Simulation summary

## orthorhombic Sr2Si in Pnma
the study of doping limits (r2SCAN+rVV10, against HSE06's band edges) results
depth of the n-type pinning level below the bottom of the conduction band: -0.752 eV
VBM-referenced Fermi energy at the hole-doping limit: -0.08 eV

## wolframite-type MgWO4 in P2/c
r2SCAN+rVV10 results
volume per atom: 10.8 Å³ per atom
experimental value: volume 10.98 Å³/atom (diffraction)

## LaNi2Si in No. 63, (130) surface plane, no spin
DFT (r2SCAN) results
work function φ: 3.75 eV

## sodalite-type Sr4Al6WO16 in No. 217
HSE06 with spin-orbit coupling where it matters, at 300 K results
n-type DOS effective mass md* at the HSE06 level: 0.56 m_0

## Al3Si in No. 221, (111) surface plane, slab: large
DFT (r2SCAN) results
E_ads of CH3 (r2SCAN): 0.56 eV

## Cu2ZnSiTe2S2 in No. 5, Co_{Si}
r2SCAN, against HSE06's band edges results
donor CTL below the CB minimum: 1.39 eV
EA − EV: 0.39 eV
energy separation between the deepest defect level and the nearest band edge: 0.71 eV

## Si3As4 in No. 215, (211) surface plane
r2SCAN+rVV10 results
remark: may be polar
surface energy γ: 1.01 J/m^2

## Nb2Te3 in No. 12, B_{i}
r2SCAN+rVV10 results
B binding energy (one added atom): -1.26 eV
volume change on inserting one B atom: 47.4 Å³
net cell magnetic moment change ΔM for one added B atom: 0.00 Bohr magnetons

## DyCuSn in No. 186, (10-12) surface plane
DFT (r2SCAN) results
surface energy γ: 1.25 J/m^2

## Ta2Mo2O11 in No. 166, scheme: MBD-FI, parts: layers
HSE06 without dispersion (on r2SCAN+D4's structures) results
exfoliation energy per unit area from dispersion-uncorrected HSE06: 6.1 meV/Å^2

## BaPdSi3 in No. 107
DFT (r2SCAN) results
theoretical density: 5.46 g/cm³
E_hull (compound itself excluded from the hull): 28 meV per atom
cohesive energy: 4.53 eV/atom
total DOS at the Fermi energy: 0.35 per eV per atom

## Th2Ir2Si in No. 15
DFT (r2SCAN) results
E_f: -0.96 eV/atom

## Th3RuTe2 in No. 123
r2SCAN+rVV10 results
volume per atom: 26.5 Å³ per atom

## LaYO2(O2) in No. 8
DFT (r2SCAN) results
remark: without LO-TO splitting
highest Γ-point phonon frequency: 839 1/cm

## MoMn2P12 in C2/c
hybrid DFT (HSE06) results
calculated Eg^dir: 1.15 eV

## Cs2Ag2ZrTe4 in No. 21
r2SCAN+rVV10 results
theoretical density: 5.52 g/cm³
E_hull (compound itself excluded from the hull): -42 meV per atom
cohesive energy: 3.59 eV/atom